We ran r2SCAN+rVV10 on monoclinic RuO4 [C2/c, No. 15] (at a pressure of 8 GPa) and found that its orientationally averaged effective hole mass (harmonic average) is 1.419 m0.
We ran GGA-PBEsol on ilmenite-type CdSnO3 (under uniaxial strain of +2.4% in the [0001] direction, other dimensions fixed) (remark: doubtful) and found that its orientationally averaged effective hole mass (harmonic average) is 2.367 m0.
When orthorhombic ordered In0.75Al0.125Ga0.125S [Amm2, No. 38] (under biaxial strain of +2.4% in the (010) plane) is calculated with MACE-MPA-0 (machine-learned potential), the V/N is 27.6 Å³/atom.
When monoclinic TiNbGe2Si2 [C2, No. 5] is calculated with revPBE, the electronic DOS in a window of about ±0.2 eV centered on the Fermi energy is 0.278 states/eV per atom.
When orthorhombic WCrGe2Si2 [Amm2, No. 38] (under biaxial strain of +1% in the (100) plane) is calculated with GGA-PBE, the longest W bond length in the first coordination shell is 2.774 angstrom and the strain perpendicular to the (100) plane is -0.371 %.
We ran DFT-LDA on cubic YAl3N4 [Pm-3m, No. 221] and found that its calculated band gap is 1.47 eV.
We ran GGA-PBE on Li2PdO2 [Immm] (+2% biaxial strain in the (100) plane) and found that its static dielectric constant κ is 12.2.
We ran GGA-PBE on hexagonal Y2Mn12GaGe11 [P6mm, No. 183] and found that its formation energy is -0.30 eV atom⁻¹.
We ran WC on monoclinic HfGeSi2O8 [P2/m, No. 10] and found that its CBM effective mass is 0.56 m0.
When tetragonal MgSnO2 [P4mm, No. 99] is calculated with r2SCAN+D3(BJ), the formation energy is -1.92 eV atom⁻¹.
We ran GGA-PBE on orthorhombic KBiSn2O6 [Amm2, No. 38] and found that its V/N is 14.2 Å³/atom.
When HfZrO4 [P-4m2] is calculated with GGA-PBEsol (remark: doubtful), the orientationally averaged effective hole mass (harmonic average) is 1.605 m0.
We ran r²SCAN on rhombohedral CuInO2 [R3m, No. 160] and found that its electronic DOS in a window of about ±0.2 eV centered on the Fermi energy is 0.352 states/eV per atom and its average band velocity magnitude at E_F is 1.855 10⁵ m/s.
We ran GGA-PBEsol on a sheet of LaOCl and found that its calculated smallest direct gap is 4.215 eV.
We ran GGA-PBEsol on FeCoO2 [P3m1] and found that its a-axis length is 3.056 angstrom, its lattice parameter c is 13.87 angstrom, its density is 6.517 g/cm³, its mean nearest-neighbor separation is 2.100 angstrom, its shortest Co–X distance (X in the first shell) is 2.088 angstrom and its longest Co bond length in the first coordination shell is 2.120 angstrom.
When rock-salt InN [Fm-3m] (+1.5% biaxial strain in the (001) plane, other dimensions held) is calculated with DFT-LDA (remark: doubtful), the electronic DOS in a window of about ±0.2 eV centered on the Fermi energy is 0.026 states/eV per atom.
We ran GGA-PBE on hexagonal CoPdGe [P-62m, No. 189] (in the unit cell of IrPdGe) and found that its magnetic moment is 0.36 μB/atom.
We ran r²SCAN on trigonal Fe2PdPt [P3m1, No. 156] and found that its electronic DOS in a window of about ±0.2 eV centered on the Fermi energy is 0.787 states/eV per atom, its average band velocity magnitude at E_F is 3.864 10⁵ m/s, its spin polarization P close to the Fermi level is -61.13 % and its maximum local spin moment is 3.073 μB.
We ran PBE+D3(BJ) on In2SeS [Pm] (-2% uniaxial strain along [100]) (remark: doubtful) and found that its mean clamped-ion dielectric constant is 7.745 and its direction-averaged n(0) is 2.783.
We ran GGA-PBEsol on monoclinic ordered Ga0.5Al0.5BN2 [Cm, No. 8] (+3% [001] uniaxial strain) and found that its energy difference ΔE with respect to the unstrained lattice is 10.74 meV per atom and its uniaxial stress (tension positive) is 13.98 GPa.
We ran GGA-PBEsol on trigonal Rb4PtPdC4 [P-3m1, No. 164] (under biaxial strain of +3% in the (0001) plane, other dimensions fixed) and found that its mean nearest-neighbor separation is 2.193 angstrom, its shortest Pt–X distance (X in the first shell) is 1.963 angstrom and its longest Pt bond length in the first coordination shell is 1.963 angstrom.
When Cs2LiGaH4F2 [C2/m] (+2% uniaxial strain along [001]) is calculated with PET-MAD-S 1.6 (machine-learned potential), the energy difference ΔE with respect to the unstrained lattice is 0.962 meV per atom and the uniaxial stress (tension positive) is 0.903 GPa.
We ran PBE+D3(BJ) on trigonal ordered SnSe1.25Te0.75 [P3m1, No. 156] and found that its electronic DOS in a window of about ±0.4 eV centered on the Fermi energy is 0.508 states/eV per atom.
We ran GGA-PBEsol on rutile SnO2 [P42/mnm] and found that its V/N is 12.1 Å³/atom. As measured, SnO2 (P42/mnm) has a volume of 11.97 Å³/atom (diffraction).